First-principles data

* fcc Ag: LDA volume 16 Å³/atom [observed: volume 16.87 Å³/atom (diffraction)]
* β-AlLi: LDA volume 15 Å³/atom
* B2NP (Amm2, No. 38), -4.5% axial strain in the [100] direction: r2SCAN+rVV10 volume 10 Å³/atom
* WC-type VN: r2SCAN volume 9 Å³/atom [observed: VN (Fm-3m): volume 8.79 Å³/atom (diffraction)]
* VTaC2 (P-6m2, No. 187): SevenNet-l3i5 (machine-learned potential) volume 11 Å³/atom
* α-Mg, under an applied pressure of 1 GPa: LAK volume 22 Å³/atom [observed: Mg (P63/mmc) at ambient pressure: volume 23.24 Å³/atom (diffraction)]
* Na4Cl3F (Pm-3m): PBEsol volume 20 Å³/atom
* Nb2TaTi (P4mm, No. 99): r2SCAN volume 18 Å³/atom
* GaBAsSb (R3m), +0.8% biaxial strain in the (0001) plane: MACE-MPA-0 (machine-learned potential) volume 21 Å³/atom
* MgZnSe2 (P3m1), -1% biaxial strain in the (0001) plane: PBEsol+D3 volume 24 Å³/atom
* bcc Nb, under an applied pressure of 3 GPa: r2SCAN volume 18 Å³/atom [observed: Nb (Im-3m) at ambient pressure: volume 18.56 Å³/atom (diffraction)]
* AuCu3-type In3Y (Pm-3m, No. 221), under an applied pressure of 8 GPa: PBEsol volume 22 Å³/atom [observed: In3Y (Pm-3m) at ambient pressure: volume 24.33 Å³/atom (diffraction)]
* ordered Ga0.5Al0.5N (P3m1, No. 156): LDA volume 11 Å³/atom
* GaBPSb (P3m1, No. 156), biaxially strained by +3% in the (0001) plane: PBEsol volume 20 Å³/atom
* Zr (Fm-3m, No. 225): r2SCAN volume 23 Å³/atom [observed: Zr (Im-3m): volume 23.72 Å³/atom (diffraction)]
* rock-salt HfN, +3% axial strain in the [001] direction: optB86b-vdW volume 12 Å³/atom [observed: unstrained HfN (Fm-3m): volume 11.53 Å³/atom (diffraction)]
* B1 TiC: PBE volume 10 Å³/atom [observed: volume 10.13 Å³/atom (diffraction)]
* ordered Ga0.5Al0.5Sb (P-4m2, No. 115): TPSS volume 30 Å³/atom
* hexagonal Na3Sb (P63/mmc), +1% biaxial strain in the (0001) plane: LDA volume 28 Å³/atom [observed: unstrained Na3Sb (P63/mmc): volume 29.48 Å³/atom (diffraction)]
* AlBN2 (P-4m2): r2SCAN volume 8 Å³/atom
* half-Heusler NiScSb, -2.4% axial strain in the [001] direction: PBEsol volume 18 Å³/atom
* SnPdMgCu (F-43m, No. 216): PBEsol volume 16 Å³/atom
* NbHfN2 (P-6m2, No. 187): PBEsol volume 11 Å³/atom
* sudburyite (PdSb) (P63/mmc): r2SCAN volume 21 Å³/atom [observed: volume 20.10 Å³/atom (diffraction)]
* zinc-blende CdSe: TPSS volume 30 Å³/atom [observed: CdSe (P63mc): volume 28.05 Å³/atom (diffraction)]
* In2Ca (P6_3/mmc, No. 194): r2SCAN volume 27 Å³/atom
* Zr2TaC2N (P3m1, No. 156): r2SCAN volume 12 Å³/atom
* kotulskite (PdTe) (P63/mmc), -2.4% uniaxial strain along [0001]: PBEsol volume 21 Å³/atom [observed: unstrained PdTe (P63/mmc): volume 21.17 Å³/atom (diffraction)]
* TiWHfC3 (P3m1, No. 156): PBEsol volume 11 Å³/atom
* wurtzite InN (P6_3mc, No. 186), biaxially strained by -0.8% in the (0001) plane: GFN1-xTB (tight binding) volume 17 Å³/atom [observed: unstrained InN (P63mc): volume 15.39 Å³/atom (diffraction)]
* ordered Sn0.25Ge0.75O2 (Immm, No. 71): PBEsol volume 10 Å³/atom
* rock-salt TaC, biaxially strained by +1% in the (001) plane: revPBE volume 12 Å³/atom [observed: unstrained TaC (Fm-3m): volume 11.04 Å³/atom (diffraction)]